Computed values

1. hexagonal Na3Sb (space group #194): r²SCAN+rVV10 formation enthalpy -0.57 eV atom⁻¹; vs experimental value: formation enthalpy = -47.2 kcal/mol (Na3Bi type, 298 K)
2. Cs2 O4 W1 (space group #62): HSE06 theoretical E_g 6.40 eV
3. LiPa3O8 (space group Pm-3m): r2SCAN O vacancy formation energy E_vac at the surface 5.43 eV
4. Pt1 Sc1 Si1 (2 0 1) (space group #62): r2SCAN specific surface energy 1.70 J m-2
5. hexagonal BiPO4 (space group P3121): HSE06 net magnetization 0.00 μB per atom
6. NaSn2Se3 (space group Immm): r²SCAN+rVV10 crystal density 5.50 g/cc, E_compound − E_competing phases 16 meV atom⁻¹, E_coh 3.39 eV atom⁻¹, density of states at the Fermi level 0.37 per eV per atom
7. Cu3TaTe3S (space group R3m): the study of doping limits (r²SCAN+rVV10, against HSE06's band edges) n-type doping limit below the CBM 0.49 eV, p-type doping limit above the VBM -0.32 eV, lower of the n-type and p-type doping limits -0.32 eV
8. Ga4 Ni4 Y3 (space group #71): r2SCAN G-modulus 38 GPa, modulus of elasticity in tension 101 GPa
9. Au1 Ga3 Nd1 (1 0 0) (space group #107): r2SCAN specific surface energy 1.02 J m-2
10. Si2ON2 (space group Cmc21): HSE06 theoretical E_g 6.61 eV
11. Ca2 S3 Zn1 (space group #9): r²SCAN+rVV10 m*_DOS,e 0.77 m_0, DOS effective mass m_d* for holes 0.97 m_0, minimum energy separation to the next conduction band for states near the CBM 0.04 eV, lightest principal electron mass 0.39 m_0, m*_e along the heaviest axis 1.42 m_0, magnitude of the exchange splitting of the conduction band edge 0.00 eV
12. N2 W1 Y1 (space group #2): r2SCAN theoretical E_g 0.10 eV
13. Ge2 Ni1 Sr1 (space group #63): r2SCAN average volume per atom 19.7 Å^3/atom
14. Sb4 Sn1 Te7 (space group #164): r²SCAN+rVV10 formation enthalpy -0.16 eV atom⁻¹; vs experimental value: formation enthalpy = -202.4 kJ/mol (powder, 298 K, EMF of concentration cells)
15. Sc4Ti3O12 (space group P-1), (01-1) surface: r2SCAN specific surface energy 0.94 J m-2
16. Hg1 I1 Te1 (space group #12): r²SCAN+rVV10 average volume per atom 36.8 Å^3/atom
17. olivine-type Ca2SiSe4: r²SCAN+rVV10 crystal density 3.61 g/cc, E_compound − E_competing phases 8 meV atom⁻¹, E_coh 4.40 eV atom⁻¹
18. Zn4 Zr5 (space group #193): r2SCAN B_0 102 GPa
19. Mg1 Sn1 Sr1 (space group #62): r2SCAN net magnetization 0.00 μB per atom
20. AgMg2GaTe4 (space group I-42m): r²SCAN+rVV10 theoretical E_g 1.72 eV
21. Mo2 Se1 Te3 (space group #156): r²SCAN+rVV10 B_0 42 GPa
22. Li2 Mn4 N3 (space group #14): r2SCAN theoretical E_g 0.00 eV
23. La2 Mg1 O6 Pd1 (space group #14): HSE06 theoretical minimum direct energy gap 3.47 eV
24. Ag6 O8 S1 Si1 (space group #141): r2SCAN formation enthalpy -1.08 eV atom⁻¹
25. Al1 C1 N1 Si1 (0 1 0) (space group #31): HSE06, as a correction to r²SCAN+rVV10 (remark: from the mean of two faces 0.8 eV apart) HSE06 ionization potential of the most stable surface 6.07 eV, EA (HSE06) 1.98 eV
26. Ca1 Fe3 O12 Ti4 (1 1 0) (space group #204): r²SCAN+U (remark: with the H2O split) H2O adsorption energy (ΔE_ads) at a cationic metal or metalloid center -1.44 eV, adsorption energy difference (H2O minus NH3) at a metal or metalloid cation site -0.38 eV
27. Hf5 N5 Zr1 (space group #12), Cl interstitial (Cl_i): r2SCAN change in the cell's net magnetic moment due to a single chlorine interstitial 0.00 μB
28. trigonal K3Na(SeO4)2: HSE06 theoretical E_g 6.02 eV
29. Mg1 O3 Se1 (space group #62): HSE06 net magnetization 0.00 μB per atom
30. Au5 Pb1 (space group #189): r²SCAN+rVV10 (remark: with most of the surface rearranged) elongation of the equilibrium crystal habit 1.06, flatness of the Wulff construction 1, percentage area of the main crystallographic form in the equilibrium habit 42 %, mean surface energy of the equilibrium morphology 0.91 J m-2, formation energy of a 5 nm nanoparticle 0.164 eV atom⁻¹, Wadell sphericity of the Wulff polyhedron 0.96
31. Ga2 O6 Sr3 (1 0 0) (space group #14): r2SCAN specific surface energy 0.51 J m-2
32. wurtzite ZnS (space group P63mc): HSE06 theoretical minimum direct energy gap 3.35 eV, crystal density 4.05 g/cc, E_compound − E_competing phases -602 meV atom⁻¹; vs experimental value: band gap = 3.91 eV (2H, 2 K, gap at Gamma), density = 4.09 g/cm³ (wurtzite 2H, X-ray density)